Calculated properties

Compound & Space group & Case & Method & Remark & Result & measured \\
\hline
Ni3Al4 (001) & No. 12 & thickness t = 9.1 Å & PBE & - & WF 4.44 eV & - \\
Ti2AuCu & No. 99 & Zr atom occupying a Ti lattice site (next to 2 Au, 4 Cu and 8 Ti), 12.5% Zr-doped & PBEsol & - & lattice parameter a 3.216 Å; c 5.995 Å; mean dopant–neighbour distance over the 14 closest atoms 2.937 Å; volume change per atom 2.541 % & - \\
Cd2SeTe (11-20) & No. 156 & thickness t = 4.5 Å & LDA & - & calculated band-gap energy 2.28 eV & - \\
La2Al2I & No. 194 & neutral antisite La on the Al sublattice, 30-atom supercell, referenced to the pure elements & r2SCAN & - & defect formation energy 2.81 eV & - \\
monoclinic chromium trichloride & - & - & vdW-DF & doubtful & directionally averaged hole effective mass (harmonic mean) 2.669 m_0 & - \\
magnesium sulphide & No. 186 & neutral S vacancy (site 2 of 4), 48-atom supercell, Mg-rich conditions & PBE & doubtful: it includes the strain energy of another functional's geometry & defect formation energy 1.18 eV & - \\
dimanganese arsenide & No. 129 & - & PET-OMat-S (machine-learned potential) & - & atomic volume 13.9 A^3/atom & volume = 14.86 Å³/atom (diffraction) \\
Mg2Cd3ZnO6 & C2/m & - & PBE & - & average nearest-neighbor distance around Mg (CN = 6) 2.170 Å; average nearest-neighbor distance around Cd (CN = 6) 2.362 Å & - \\
VWN2 (100) & No. 44 & thickness t = 5.6 Å & BLYP & doubtful: it includes the strain energy of another functional's geometry & surface formation energy 2.04 J/m² & - \\
W2CrMoO12 & No. 75 & - & r2SCAN & doubtful: it includes the strain energy of another functional's geometry & formation energy referenced to the P4cc phases of WMoO6 and WCrO6 14.07 meV atom⁻¹ & - \\
hafnium ditelluride & No. 164 & neutral native Hf interstitial, 27-atom supercell at +1.2% equibiaxial strain parallel to (0001), Te-rich growth conditions & LDA & doubtful: it includes the strain energy of another functional's geometry & defect formation energy 1.57 eV & - \\
Mo6C5 (110) & No. 12 & thickness t = 13.2 Å & PBEsol & - & surface formation energy 2.12 J/m² & - \\